First-principles data

Within MACE-MPA-0 (machine-learned potential), tetragonal MoReB₂ (I4₁md, tetragonal) is found to have a softest optical mode frequency at q = 0 (negative if unstable) of 90.10 cm^-1. trigonal NiAgAl₃ (P3m1, trigonal) was studied in DFT-PBE, where its mean atomic volume equals 16 Å3/atom. corundum-type Ga₂O₃ (biaxial ε_∥ = +2%, (0001) plane) was studied in DFT-PBEsol, where its softest optical mode frequency at q = 0 (negative if unstable) equals 146.2 cm^-1. Within PBE+D3(BJ), monoclinic Li₆NBr₃ (C2/m, monoclinic) (remark: doubtful: it includes the strain energy of another functional's geometry) is found to have an energy relative to the I4/m phase of 16.44 meV/atom. Within PET-OMat-S (machine-learned potential), monoclinic WNb₂VO₈ (Pm, monoclinic) (uniaxially strained by -1.5% along [100]) (remark: doubtful: it relaxed to a cell whose proportions differ from the given one's by over 8%) is found to have a strain energy of 0.978 meV/atom and a uniaxial stress (tension positive) of -1.681 GPa. Within HSEsol, tetragonal Y₂O₃ (P4₂/mcm, tetragonal) (cell parameters taken from Bi₂O₃) is found to have a calculated E_g (direct) of 1.710 eV. When unstrained Y2O3 (Ia-3) is measured, the band gap is 5.6 eV (approximate). Within PET-OMat-S (machine-learned potential), Mn3PtN (P-4m2) (-1.2% biaxial strain in the (001) plane) (remark: doubtful) is found to have a mean atomic volume of 12 Å3/atom. In experiments on unstrained Mn3PtN (Pm-3m), the volume is 12.53 Å³/atom (diffraction). tetragonal ZrNi₄As₂ (P4₂/mnm, tetragonal) was studied in PW91+SOC, where its calculated energy gap equals 0.0 eV. tetragonal NaLaTi₂O₆ (I4̄2m, tetragonal) (biaxial ε_∥ = -2.4%, (001) plane) was studied in DFT-HSE06, where its calculated E_g (direct) equals 3.633 eV. Within DFT-PBEsol, NbPtAl2 (I-4m2) is found to have a D(E) averaged from about 0.2 eV below to about 0.2 eV above E_F of 0.775 states/eV per atom and an average Fermi velocity of 3.276 10⁵ m/s. Within DFT-PBEsol, rutile VO2 (P42/mnm) (spins alternating (110) planes) is found to have a magnetic moment per atom of 0.0 μ_B/atom. orthorhombic Hg₅S₂Se₂Te (Imm2, orthorhombic) (strained +3% in shear between [010] and [100]) was studied in DFT-PBEsol, where its average nearest-neighbour interatomic distance equals 2.629 angstrom, its shortest center-to-vertex distance in the Hg coordination polyhedron equals 2.570 angstrom and its longest Hg bond length in the first coordination shell equals 2.787 angstrom. tetragonal SnSi₇ (P4̄m2, tetragonal) was studied in DFT-r2SCAN, where its modulus of rigidity (Hill average) equals 60.30 GPa, its E_Hill equals 147.1 GPa, its elastic stiffness constant C11 equals 176.3 GPa, its elastic stiffness constant C12 equals 29.58 GPa and its elastic stiffness constant C13 equals 56.44 GPa. Within PET-OMat-S (machine-learned potential), tetragonal Ni₂B (I4/mcm, tetragonal) (biaxial ε_∥ = +2%, (110) plane) is found to have a mean atomic volume of 9 Å3/atom. Experiment gives unstrained Ni2B (I4/mcm) a volume of 8.82 Å³/atom (diffraction). Within PET-OMAD-S (machine-learned potential), trigonal ZrSi₂C₂Sn (P3m1, trigonal) is found to have a mean atomic volume of 15 Å3/atom. monoclinic In₇GaTe₄Se₄ (Pm, monoclinic) was studied in DFT (LDA) (remark: doubtful: it includes the strain energy of another functional's geometry), where its enthalpy of formation equals -0.4 eV per atom.